Simulation summary

Compound, Symmetry, Case, Theory, Remark, Result, observed
orthorhombic Ge2C, #74, -, DFT (LDA), -, average volume per atom 14.6 Å3/atom, -
α-quartz SiO2, #154, -, revPBE, -, E_f -2.68 eV per atom, "formation enthalpy -910.94 kJ/mol (alpha, 298 K)"
tetragonal CdPbH4, #123, at 8 GPa, DFT (PBEsol), -, calculated bandgap 0.00 eV, -
hexagonal TiSe, #194, "+2.4% biaxial strain in the (0001) plane, other dimensions held", DFT (PBEsol), without LO-TO splitting, highest phonon wavenumber at q = 0 (without LO–TO splitting) 249 cm⁻¹, -
tetragonal CrPb3O4F, #140, -, PBE+U, -, average volume per atom 15.9 Å3/atom, -
PdTi austenite, -, -, optB88-vdW, -, average volume per atom 16.0 Å3/atom, volume 16.08 Å³/atom (diffraction)
cubic SrF2, Fm-3m, -, DFT (LDA), -, average volume per atom 15.1 Å3/atom, volume 15.54 Å³/atom (diffraction)
InNbCSn, P3m1, at 0.5 GPa, MACE-MPA-0 (machine-learned potential), -, average volume per atom 19.9 Å3/atom, -
orthorhombic Nb2TaC3, #71, -1.2% biaxial strain in the (100) plane, DFT (PBE), -, lattice parameter a 3.194 angstrom; b 4.427 angstrom; lattice constant c 9.396 angstrom; crystal density 10.07 g/cm^3; mean NN distance 2.214 angstrom; minimum distance from Nb to its nearest neighbors 2.214 angstrom, -
SnO, Pmn21, -, PET-OMat-S+D3(BJ) (machine-learned potential), -, average volume per atom 18.1 Å3/atom, SnO (P4/nmm): volume 17.48 Å³/atom (diffraction)
Hf2ZrTiO8, C222, -0.8% uniaxial strain along [001], DFT (PBEsol), -, average volume per atom 13.2 Å3/atom, -
rhombohedral GaZnYO4, #160, +0.8% biaxial strain in the (10-10) plane, DFT (PBE), doubtful, orientationally averaged effective hole mass (harmonic average) 1.669 m0, -
BiSeI, Pnma, +0.8% uniaxial strain along [010], PBE+D3(BJ), -, maximum first-shell Bi–neighbour separation r_max 2.867 angstrom; average lateral strain -0.265 %, -
tetragonal CuSe, #131, -, PBE+D4, -, lowest zone-centre optic mode frequency (negative when imaginary) 94.54 cm⁻¹, -
orthorhombic Ru2WTa, #47, at 10 GPa, DFT (PBEsol), -, average volume per atom 14.6 Å3/atom, -
trigonal Fe3Nb2Si, #164, -, DFT (PBE), -, highest spin magnetic moment among all atomic sites 1.600 μB, -